Simulation summary

According to PBE0@PBE, an isolated sheet of trigonal ordered GaTe₀.₅Se₀.₅ (P3m1) (N = 2 layers) has a calculated band-gap energy of 2.2 eV. Experiment gives GaTe0.5Se0.5 (alloy, monoclinic, C2/m) a band gap of 1.8 eV (nanostructure, photoluminescence).
At the r2SCAN+rVV10 level, a (010)-oriented surface of marcasite-type CuSe₂ (d_slab = 12.5 Å) shows a calculated band-gap energy of 0.0 eV. Experimentally, bulk CuSe2 (Pa-3) has a band gap of 0 eV (a metal, no gap).
According to SCAN, monoclinic K₂WO₄ (C2/m) has a calculated band-gap energy of 5.1 eV.
According to PBE, a (101̄0)-oriented surface of hexagonal TaW₂N₃ (P6̄2c) (d_slab = 13.0 Å) has a calculated band-gap energy of 0.0 eV.